Simulation summary

According to WC, the (11-20) surface of SnGeSeTe (R3m) (4.2 Å film) has an ionization potential of 4.8 eV.
At the DD-r2SCANH level, a hafnium atom occupying a vanadium lattice site in gurimite (V2Ba3O8) (1 in 4) shows a calculated largest spacing between adjacent energy levels near the Fermi level of 3.498 eV, a calculated highest occupied to lowest unoccupied eigenvalue gap of 2.818 eV, a net spin magnetization integrated over the cell of 1 Bohr magnetons and a largest atomic spin magnetic moment of 0.424 Bohr magnetons. In the lab, undoped V2Ba3O8 (R-3m) shows a band gap of 3.57 eV (powder, UV-vis diffuse reflectance).
According to r2SCAN, tetragonal Ni3Fe2Mn(101) (P4/mmm) (9.5 Å film) (remark: doubtful: it includes the strain energy of another functional's geometry) has a surface energy of 2.3 J/m2.
At the HISS level, the (001) surface of Au5In2 (C2/c) (11.3 Å film) shows an electron work function of 4.4 eV.
At the PBEsol level, orthorhombic InAuPd3(100) (Cmcm) (9.2 Å film) shows a surface energy of 1.3 J/m2.
According to r2SCAN, orthorhombic GaInAs2 (C222) has a calculated largest spacing between adjacent energy levels near the Fermi level of 0.425 eV and a calculated highest occupied to lowest unoccupied eigenvalue gap of 0.425 eV. When Ga0.5In0.5As (alloy) is measured, the band gap is 0.8 eV (polycrystal, 100 K, direct, n = 5e16 to 2.5e18 cm-3, photoconductivity).
According to r2SCAN, the (101) surface of Ti5Co4Al (P4/mmm) (8.5 Å film) (remark: doubtful) has a net magnetic moment μ of 0.5 μB/atom.
At the HSE06 level, hexagonal Ga3RhSc3Si2(10-10) (P-62m) (5.7 Å film) (remark: doubtful: it includes the strain energy of another functional's geometry) shows a surface energy of 1.5 J/m2.
According to r2SCAN, cubic Hf4B3C (Pm-3m) (remark: doubtful) has a ΔE_mix vs. Fm-3m HfC and Fm-3m HfB of 28.24 meV atom⁻¹.
At the HSE06 level, CaHf5Al2N2 (P1) (close pair) shows a DOS within ~0.4 eV of EF of 0.398 states/eV per atom.
According to LDA, tetragonal Cu4Ni2Ca (I4/mmm) has a DOS within ~0.2 eV of EF of 0.556 states/eV per atom.
At the HSE06 level, the (100) surface of SrAuBi2 (P4/nmm) (4.7 Å film) shows a DOS within ~0.2 eV of EF of 0.232 states/eV per atom.
At the TASK level, cubic FeYF6(001) (Fm-3m) (12.3 Å film) shows a largest atomic spin magnetic moment of 4.413 Bohr magnetons.
At the r2SCAN level, rhombohedral FeMnLa3Sb3O14 (R-3m) shows a DOS within ~0.4 eV of EF of 0.134 states/eV per atom, a spin polarisation in the vicinity of the Fermi level of -95.13 %, a largest atomic spin magnetic moment of 4.524 Bohr magnetons and a ΔE_mix vs. R-3m La3Mn2Sb3O14 and R-3m La3Fe2Sb3O14 of 15.11 meV atom⁻¹.
At the r2SCAN level, the (001) surface of AuAl8 (I4/mmm) (6.0 Å film) shows an electron work function of 4.6 eV.
According to PBEsol, a silver atom occupying a vanadium lattice site (site 3 of 3) in monoclinic V5S8 (C2/m) (1 in 10) (remark: doubtful) has a substitutional energy of 3.6 eV.
According to MACE-MPA-0 (machine-learned potential), a neutral aluminum-site vacancy (next to 1 As and 3 P) in monoclinic AlIn2P2As (Cm) (36-atom cell, from the pure elements) has a defect formation energy of 3.1 eV.
At the PET-OMat-S+D3(BJ) (machine-learned potential) level, rhombohedral VNbCu2O6 (R3) shows a highest Γ-point phonon frequency of the simulation cell of 695.7 1/cm.
According to HISS, monoclinic InAuPd4(100) (C2/m) (12.6 Å film) has a DOS within ~0.2 eV of EF of 0.241 states/eV per atom.
At the HSE06 level, cubic IrPbNaH6(110) (F-43m) (7.8 Å film) shows an electron affinity χ of 2.6 eV.
According to GAM, rhombohedral CdCN2(11-20) (R-3m) (12.3 Å film) (remark: doubtful: it includes the strain energy of another functional's geometry) has a surface energy of 0.4 J/m2.
At the r2SCAN level, a neutral aluminum antisite on the antimony site (site 2 of 3) in trigonal Al4In2As3Sb3 (P3m1) (48-atom cell) shows a calculated highest occupied to lowest unoccupied eigenvalue gap of 0.000 eV.
According to r2SCAN, a copper atom occupying a zinc lattice site (6-fold site) in hexagonal Zn5Sr (P6/mmm) (1 in 30) has a DOS within ~0.4 eV of EF of 0.375 states/eV per atom.
According to r2SCAN, monoclinic AuK4Br2Cl (P2/m) (remark: doubtful) has a mh* (harmonic average over directions) of 1.887 m0.